Calculated properties

## WAg intermetallic [#65], at 5 GPa
PBEsol results
calculated band gap: 0.00 eV

## CuInO2 [R3m], at 1.5 GPa
r2SCAN results
density of states within about 0.2 eV of the Fermi level: 0.363 states/eV per atom
mean Fermi velocity: 1.869 10⁵ m/s

## BaHfS3 [P63/mmc]
PET-OMat-S (machine-learned potential) results
volume: 25.8 Å³ per atom

## tin(IV) oxide [#154]
PET-OMat-S+D3(BJ) (machine-learned potential) results
volume: 16.3 Å³ per atom
expt.: SnO2 (P42/mnm): volume 11.92 Å³/atom (diffraction)

## TaMoCN [Cm]
PBEsol results
calculated band gap: 0.00 eV

## manganous oxide [#119]
PBE results
magnetic moment: 0.00 μB per atom

## ordered W0.25Mo0.75Se0.5Te1.5 [#6]
rev-vdW-DF2 results
volume: 24.2 Å³ per atom

## L12 ScGa3 [#221]
MACE-MPA-0 (machine-learned potential) results
formation energy: -0.51 eV per atom

## ordered Sn0.5Ge0.4Si0.1 [#8], +1% axial strain in the [010] direction
GFN1-xTB (tight binding) results
energy relative to the unstrained cell: 0.535 meV/atom
uniaxial stress, positive in tension: 0.551 GPa

## Mn2PtNi [Pmmm]
PBEsol results
volume: 13.3 Å³ per atom

## layered LiCoO2 [R-3m], +3% uniaxial strain along [0001]
revPBE results
energy relative to the unstrained cell: 4.219 meV/atom
uniaxial stress, positive in tension: 5.641 GPa

## Bi2O2Se [I4/mmm]
LDA results
formation energy: -0.98 eV per atom
expt.: formation enthalpy -438 kJ/mol, or -0.907 eV per atom (give or take 0.035, at 298 K, from decomposition pressures)

## ordered Ta0.5Nb0.5N [#174]
PET-MAD-S 1.6 (machine-learned potential) results
lowest optical phonon at the zone centre (negative if imaginary): 150.3 cm⁻¹

## hexagonal gadolinium sesquioxide, +0.8% axial strain in the [0001] direction
LDA results
magnetic moment: 2.80 μB per atom

## AlSb [F-43m]
HSE06@PBE results
calculated band gap: 1.73 eV
expt.: band gap 1.68 eV (27 K)

## ScTe2Sb3Se [#160], biaxially strained by -3% in the (10-10) plane
PBE results
lattice constant c: 38.33 Å
density: 6.150 g/cm³
mean distance to the nearest neighbour: 2.919 Å
shortest distance from Sb to its first shell of neighbours: 2.835 Å
longest distance from Sb to its first shell of neighbours: 3.329 Å
strain normal to the (10-10) plane: 3.696 %